[hybrid DFT (HSE06)] ZnCdMgS₃ (Cc): calculated least direct gap = 3.36 eV
[r²SCAN+rVV10] Mg19GeSe6S14 (I4/m): calculated least direct gap = 2.75 eV
[hybrid DFT (HSE06)] SnAl₂BeP₄ (I4̄): calculated least direct gap = 2.16 eV
[DFT (r2SCAN)] Al4Si3P8 (P3m1): calculated least direct gap = 0.58 eV
[hybrid DFT (HSE06)] Ra3TeO6 (P-1): calculated least direct gap = 4.53 eV, density = 8.46 g/cm³, energy above competing phases = -142 meV/atom
[hybrid DFT (HSE06)] Al₂HgS₄ (I4̄2m): calculated least direct gap = 3.13 eV
[hybrid DFT (HSE06)] monoclinic ZnP₂: calculated least direct gap = 1.44 eV [experiment: band gap 1.6 eV (a direct gap, at an unstated temperature, from exciton absorption spectra)]
[hybrid DFT (HSE06)] Ga₆Mg₅O₁₄ (Cmc2₁): calculated least direct gap = 4.46 eV
[hybrid DFT (HSE06)] α-SeO₂: calculated least direct gap = 5.43 eV, calculated band gap with spin-orbit coupling = 5.04 eV
[hybrid DFT (HSE06)] BaCa7Cd2O10 (R-3m): calculated least direct gap = 3.90 eV, calculated band gap with spin-orbit coupling = 3.89 eV, density = 4.68 g/cm³, energy above competing phases = 45 meV/atom
[hybrid DFT (HSE06)] In₃AsSe₃ (R3m): calculated least direct gap = 1.40 eV, calculated band gap with spin-orbit coupling = 1.32 eV
[hybrid DFT (HSE06)] Ru₂ScSb (Fm3̄m): calculated least direct gap = 0.25 eV, calculated band gap with spin-orbit coupling = 0.13 eV
[hybrid DFT (HSE06)] Rb₂Ge₂Se₅ (I4̄2m): calculated least direct gap = 2.52 eV
[HSE06+D3] AlGaSb₂ (R3m): calculated least direct gap = 1.21 eV, calculated band gap with spin-orbit coupling = 0.98 eV, density = 5.07 g/cm³, energy above competing phases = 4 meV/atom
[r²SCAN+U] Mo₂AgCaO₈ (P2₁): calculated least direct gap = 0.73 eV
[hybrid DFT (HSE06)] Al₃Na₄Ge₃HO₁₂ (P4̄3n): calculated least direct gap = 4.78 eV, calculated band gap with spin-orbit coupling = 4.78 eV
[HSEsol] scheelite-type ZrSiO₄: calculated least direct gap = 6.17 eV, density = 5.29 g/cm³, energy above competing phases = 58 meV/atom [experiment: density 5.16 g/cm³ (reidite, scheelite type)]
[hybrid DFT (HSE06)] InGaSb2 (I-42d): calculated least direct gap = 0.58 eV, calculated band gap with spin-orbit coupling = 0.33 eV [experiment: Ga0.5In0.5Sb (alloy, F-43m): band gap 0.43 eV]
[r²SCANh] MoZn4In7Sn4Sb15Br (P1): calculated least direct gap = 0.65 eV, density = 5.65 g/cm³, energy above competing phases = 95 meV/atom
[hybrid DFT (HSE06)] Th₂BaNa₂N₄ (R3̄m): calculated least direct gap = 1.62 eV, calculated band gap with spin-orbit coupling = 1.32 eV
[hybrid DFT (HSE06)] PbBe3O4 (P-62c): calculated least direct gap = 4.48 eV, calculated band gap with spin-orbit coupling = 3.86 eV, density = 6.00 g/cm³, energy above competing phases = 123 meV/atom
[hybrid DFT (HSE06)] alpha-PbO2-type GeO₂: calculated least direct gap = 3.98 eV, calculated band gap with spin-orbit coupling = 3.98 eV [experiment: GeO2 (rutile, P42/mnm): band gap 4.68 eV, band gap 4.68 eV (10 K, optical absorption)]
[hybrid DFT (HSE06)] SrGeSF (R3̄m): calculated least direct gap = 0.37 eV, calculated band gap with spin-orbit coupling = 0.28 eV
[hybrid DFT (HSE06)] Ti₂Sc₂LiN₅ (P1̄): calculated least direct gap = 2.30 eV, density = 4.32 g/cm³
[hybrid DFT (HSE06)] AlLaSrBaO₅ (Fmmm): calculated least direct gap = 5.00 eV, density = 5.84 g/cm³, energy above competing phases = 8 meV/atom
[hybrid DFT (HSE06)] Al₄InZnAs₅Te (Pmc2₁): calculated least direct gap = 2.20 eV
[hybrid DFT (HSE06)] Cd₂PCl (I4̄2d): calculated least direct gap = 2.04 eV, calculated band gap with spin-orbit coupling = 1.95 eV
[hybrid DFT (HSE06)] CdTi₄As₆O₂₄ (R3̄): calculated least direct gap = 4.83 eV
[hybrid DFT (HSE06)] KS₄ (C2): calculated least direct gap = 2.57 eV
[hybrid DFT (HSE06)] CuK₂As (Cmcm): calculated least direct gap = 1.92 eV, calculated band gap with spin-orbit coupling = 1.76 eV, density = 3.16 g/cm³, energy above competing phases = -25 meV/atom
[hybrid DFT (HSE06)] Zr₂YO₅Cl (P2₁/c): calculated least direct gap = 5.37 eV
[hybrid DFT (HSE06)] Sn₈Ti₃HfO₁₆ (C222): calculated least direct gap = 2.07 eV